Computed values

Q: What does r²SCAN give for a neutral silicon self-interstitial in Ir1 Pd1 Si4 Ti2 in Pm, No. 6 (32-atom cell, chemical potentials of the pure elements)?
A: The E_f is 1.41 eV.

Task: estimate the GGA-PBE result for C1 N1 Nb1 W1 in P3m1, No. 156.
Answer: mean atomic volume 10.8 Å³/atom

Q: What does GGA-PBEsol give for a neutral gallium vacancy (site 1 of 2) in Al1 Ga1 N2 in P3m1, No. 156 (32-atom cell, chemical potentials of the pure elements)?
A: The E_f is 7.53 eV.

Task: estimate the SevenNet-0 (machine-learned potential) result for a neutral oxygen vacancy (next to 2 Sb and 1 Zn) in zinc antimonite in P42/mbc, No. 135 (28-atom cell, chemical potentials of the pure elements).
Answer: E_f 3.38 eV

Q: What does GGA-PBEsol give for a Hg1 Mg1 Te3 Zn1(100) slab in Imm2, No. 44 (d_slab = 8.9 Å)?
A: The avg. NN distance rNN is 2.680 Å, the film thickness (nucleus to nucleus) is 7.361 Å and the shortest interatomic distance is 2.589 Å.

Q: What does GGA-PBE give for MnP-type platinum monosilicide?
A: The mean atomic volume is 15.4 Å³/atom.
When PtSi (Pnma) is measured, the volume is 14.95 Å³/atom (diffraction).

Q: What does LDA give for a neutral selenium vacancy (site 2 of 2) in Mo2 S1 Se2 Te1 in P3m1, No. 156 (24 atoms/cell)?
A: The maximum local spin moment is 0.003 Bohr magnetons.

Task: estimate the Stillinger-Weber (force field) result for Cd1 Se2 Zn1 in P-4m2, No. 115.
Answer: mean atomic volume 25.1 Å³/atom

Task: estimate the GGA-PBEsol result for Sc4Al3Ru in Im-3m.
Answer: mean atomic volume 18.0 Å³/atom

Q: What does GGA-PBEsol give for Al6 As3 P1 Sb2 in C2, No. 5?
A: The D_calc is 3.740 g/cc, the avg. NN distance rNN is 2.474 Å, the cell parameter a is 5.808 Å, the b is 17.40 Å, the cell parameter along the c axis is 5.808 Å and the β angle of the conventional unit cell is 90.02 degrees.

Q: What does GGA-PBEsol give for a sheet of W2MoTe3SSe2?
A: The hole conductivity effective mass (directional harmonic mean) is 0.551 m0 and the enthalpy of mixing from the two-dimensional end members W2MoS4Se2 and W2MoTe4Se2 of the same structure type is 16.00 meV per atom.

Task: estimate the GGA-PBE result for a Cu1 Mn1(11-20) slab in R-3m, No. 166 (d_slab = 7.7 Å) (remark: not the ground state).
Answer: work function Φ 3.90 eV

Task: estimate the r²SCAN result for an Al1 B2 N2 P1(100) slab in Imm2, No. 44 (d_slab = 5.3 Å).
Answer: E_vac − E_VBM 4.48 eV

Q: What does r²SCAN give for an Ag2 Cu1 Sn1(010) slab in P21/m, No. 11 (d_slab = 7.0 Å)?
A: The work function Φ is 4.47 eV.

Q: What does r²SCAN give for Hf4ZrC5 in Immm?
A: The density of states within about 0.4 eV of the Fermi energy is 0.129 states/eV per atom.

Task: estimate the GGA-PBEsol result for oxygen replacing nitrogen (site 2 of 3) in As1 Ga2 N1 in P3m1, No. 156 (11.1% O substitution).
Answer: density of states within about 0.4 eV of the Fermi energy 0.113 states/eV per atom